DFT results

crystal  symmetry  case  functional  remark  result  expt.
AsP2Sc4Te  No. 65  -  PBEsol  -  formation energy from the elements -1.42 eV/atom  -
CdMg4O6Zn  No. 6  -  PBEsol  -  bulk modulus B 96 GPa  -
BIn2NP2  No. 8  -2.25% uniaxial strain along [001]  r²SCAN  -  total energy per atom referenced to zero strain 3.272 meV/atom; tension-positive uniaxial stress -2.686 GPa  -
LiPtSnY  No. 216  -  PET-OMAD-S (machine-learned potential)  -  frequency of the lowest Γ-point optical mode (negative values denote imaginary frequencies) 111.9 1/cm; isotropic average of the lattice thermal conductivity tensor at 300 K 2.185 W/m·K; mean phonon thermal conductivity κph at 300 K, excluding phonon-isotope scattering 2.210 W/m·K  -
CrNa2Se4Ti  No. 10  -  PBEsol  doubtful  density of electronic states g(E) within roughly 0.2 eV on either side of the Fermi level 0.435 states/eV per atom  -
CaSnO3  R-3  -3% uniaxial strain along [11-20], other dimensions held  r²SCAN+D3(BJ)-ATM  -  total energy per atom referenced to zero strain 9.822 meV/atom; tension-positive uniaxial stress -7.968 GPa  -
MgCd2HgSSe3  Pm  -  MACE-MPA-0 (machine-learned potential)  -  formation energy from the elements -0.68 eV/atom  -
Pt3Ta  No. 221  -  LDA  -  cell volume per atom 15.2 Å³/atom  Pt3Ta (Pmmn): volume = 15.39 Å³/atom (diffraction)